Simulation summary

Compound  Space group  Case  Functional  Remark  Result  expt.
B1 lithium chloride  -  -  GW (G0W0 from PBE)  -  computed E_g 9.05 eV  band gap 9.5 eV (NaCl structure, approximate value)
Mg2TiGeO6  No. 146  -  LAK  -  volume per atom 10.1 Å3/atom  -
LiAlTe2  I-42d  -  PET-OMat-S+D3(BJ) (machine-learned potential)  without LO-TO splitting  top zone-centre optical mode 357 cm-1  -
CaCu2O2  I41/amd  -  DFT-PBE  -  volume per atom 13.5 Å3/atom  -
Pb2TiSnO6  I4/m  -  DFT (LDA)  doubtful  hole conductivity effective mass (directional harmonic mean) 0.583 m0  -
platinum thallium bismuth bromide (Pt4Tl2Bi3Br3)  -  2D sheet, lattice fixed to that of Pt4Tl2Bi3I3  DFT-PBE  doubtful  EA 3.78 eV  -
GeSb2Se4  No. 119  -  PET-OMat-S (machine-learned potential)  without LO-TO splitting  top zone-centre optical mode 138 cm-1  -
BaNbMnP2  I-4m2  -  optB88-vdW  -  DOS within ~0.2 eV of E_F 0.530 states/eV per atom; spin polarization near E_F -25.89 %; largest local magnetic moment (spin contribution) 2.233 Bohr magnetons  -
zinc cadmium tungsten nitride (ZnCd2WN4)  No. 7  +0.75% (001) biaxial strain  DFT-r2SCAN  -  hole conductivity effective mass (directional harmonic mean) 1.278 m0; energy relative to the unstrained structure 0.909 meV atom⁻¹; average in-plane stress (tensile positive) 1.438 GPa  -
AgCrSSe  No. 160  -  PBEsol+U  -  largest local magnetic moment (spin contribution) 3.055 Bohr magnetons  -
α-lithium metaaluminate  No. 166  -  rigid-ion Morse (force field)  -  volume per atom 7.9 Å3/atom  LiAlO2 (P41212): volume 10.43 Å³/atom (345 K, diffraction)
Pt3NiGe2Si2  No. 6  +1% (100) biaxial strain  DFT-PBEsol  -  DOS within ~0.2 eV of E_F 0.312 states/eV per atom; energy relative to the unstrained structure 2.073 meV atom⁻¹; average in-plane stress (tensile positive) 2.178 GPa  -
HfWS5  I4mm  -  DFT-PBE  -  volume per atom 35.0 Å3/atom  -
indium gallium selenide (InGaSe2)  No. 160  -  DFT (LDA)  doubtful: the gap is so narrow that the bands may be inverted  electron effective mass 0.06 m0  -
LiLaZrTiO6  No. 10  -  PBE+U  doubtful  hole conductivity effective mass (directional harmonic mean) 1.648 m0  -
VGe2As  -  2D sheet  DFT-PBE  -  workfunction 4.42 eV  -